Simulation summary

| crystal | symmetry | system | measured | theory | remark | result |
|---|---|---|---|---|---|---|
| MoSeTe | P6$_{3}$mc | - | - | rev-vdW-DF2 | - | mean electron effective mass 0.60 m_e |
| CoMnSiO$_{4}$ | Pnma | - | - | PBE+U | - | volume 11.3 Å³/atom |
| SiCu$_{3}$ | Pm$\bar{3}$m | lattice parameters set to PtCu$_{3}$ values | - | DFT (PBE) | - | mean distance to the nearest neighbour 2.641 Å; mean distance from the Si site to its 12 nearest neighbours 2.641 Å |
| TaTlS$_{3}$ | Pnma | +1.5% uniaxial strain parallel to [100] | unstrained TaTlS3 (chain structure of edge-sharing double octahedra, Pnma): band gap = 0.78 eV (powder, optical measurement) | PBE0@PBE | - | theoretical smallest direct gap 1.987 eV |
| ZrVSe$_{4}$ | - | sheet | - | hybrid DFT (HSE06) | doubtful: this k-mesh is coarse for a metal | work function 6.04 eV |
| gamma′-Fe$_{4}$C | - | FM ordering | - | DFT (PBEsol) | doubtful: it includes the strain energy of another functional's geometry | formation energy 0.10 eV/atom |
| VTa$_{3}$O$_{10}$ | Pm | under biaxial strain of +1.5% in the (100) plane, other dimensions fixed | - | DFT (r2SCAN) | - | theoretical smallest direct gap 1.822 eV |
| LiInO | P4/mmm | pressurized to 5 GPa | - | DFT (PBE) | - | density of states within about 0.2 eV of the Fermi level 0.134 states/eV per atom |
| LiKTe | P4/nmm | -2% (001) biaxial strain | - | DFT (PBE) | - | energy relative to the unstrained cell 3.234 meV/atom; mean in-plane stress, positive in tension -0.769 GPa |
| WZn$_{6}$O$_{8}$ | Fm$\bar{3}$m | - | - | DFT (r2SCAN) | - | formation energy -1.45 eV/atom |
| NiPdSi$_{2}$ | Pmn2$_{1}$ | - | - | r2SCAN+rVV10 | - | density of states within about 0.2 eV of the Fermi level 0.241 states/eV per atom |
| KBaAu2Al2 | Cm | - | - | DFT (PBE) | - | density of states within about 0.2 eV of the Fermi level 0.406 states/eV per atom |
| WO3 | Pm-3m | +1.6% biaxial strain in the (110) plane | unstrained WO3 (P21/c): volume = 13.22 Å³/atom (diffraction) | PET-OMat-S (machine-learned potential) | - | volume 14.6 Å³/atom |
| SnGeSi2O8 | Immm | - | - | DFT (r2SCAN) | - | mean electron effective mass 0.33 m_e |
| Ga2O3 | R-3c | on the lattice of Sc2O3 | - | DFT (PBE) | - | mean distance to the nearest neighbour 2.071 Å; mean distance from the Ga site to its 6 nearest neighbours 2.149 Å |
| CoRuSi$_{3}$ | P$\bar{4}$c2 | - | - | DFT (PBE) | - | formation energy -0.39 eV/atom |